Computed values

With MACE-MPA-0 (machine-learned potential), we obtain for NbWMo₂ (space group Fm3̄m) a polycrystalline P-wave velocity of 6.365 km s⁻¹, an aggregate shear-wave velocity V_S of 3.213 km s⁻¹ and a Debye temperature from elastic constants of 422.2 K.
Calculations on β-CoB₄O₇ (collinear AFM, moments changing sign from one (001) plane to the next) with DFT (r2SCAN) yield a computed smallest direct gap of 2.076 eV.
Calculations on Zr₃PtNiMnAl₃ (space group P6̄) with mBEEF yield an E_form of -0.74 eV per atom.
With DFT (r2SCAN), we obtain for CsRbIrCl₄Br₂ (space group I4̄m2) (+1.2% isotropic strain within the (001) plane) a density of states within about 0.2 eV of the Fermi energy of 0.613 states/eV per atom, a spin polarization near the Fermi level of -94.23 %, a maximum site-projected spin moment of 0.562 μ_B, an elastic strain energy of 0.295 meV per atom and an average of the two in-plane principal stresses (tension taken as positive) of 0.196 GPa.
Calculations on In₄GaP₄Bi (space group R3m) ((0001) biaxial strain, ε_∥ = -3%, ε_⊥ = 0) with PET-MAD-S 1.6 (machine-learned potential) yield an elastic strain energy of 21.66 meV per atom and an average of the two in-plane principal stresses (tension taken as positive) of -4.591 GPa.
With DFT (LDA), we obtain for Li2MnCl4 (space group I-42m) a softest optical mode frequency at q = 0 (negative if unstable) of 77.86 1/cm.
With DFT-PBEsol, we obtain for LiLaS2 (space group R-3m) an elastic stiffness c13 of 26.58 GPa, an elastic stiffness c33 of 54.12 GPa, an elastic stiffness c44 of 18.81 GPa, a ν (Hill average) of 0.286, a polycrystalline P-wave velocity of 4.362 km s⁻¹ and an aggregate shear-wave velocity V_S of 2.388 km s⁻¹.
Calculations on LiMgLa₂Ru₂Si₄ (space group C222) with vdW-DF2 yield a density of states within about 0.2 eV of the Fermi energy of 0.847 states/eV per atom.
With DFT-PBEsol, we obtain for BaCaSeTe (space group Cm) an E_form of -1.83 eV per atom.
With BEEF-vdW, we obtain for TaNbN (space group P4/nmm) an E_form of -0.65 eV per atom.
With BEEF-vdW, we obtain for In₂CoSn (space group F4̄3m) an E_form of 0.47 eV per atom.
With AM05, we obtain for Mg2Hg2ZnTe5 (space group I-4m2) a computed smallest direct gap of 0.501 eV.
With DFT (r2SCAN), we obtain for LaC₂ (space group C2/m) a mean atomic volume of 15.7 Å³/atom. Experimentally, LaC2 (I4/mmm) has a volume of 16.95 Å³/atom (diffraction).
Calculations on In₄AlP₂Sb₃ (space group Imm2) (fixed In₄AlAs₂Sb₃ cell) with DFT (r2SCAN) yield a Debye temperature from elastic constants of 248.7 K.
With PET-MAD-S 1.6 (machine-learned potential), we obtain for In₅AlAs₆ (space group Pm) an E_form of -0.41 eV per atom.
Calculations on Sr₂ZrTaO₆ (space group Fm3̄m) (uniaxially strained by -1.5% along [110]) with DFT-PBEsol yield a mean atomic volume of 13.5 Å³/atom.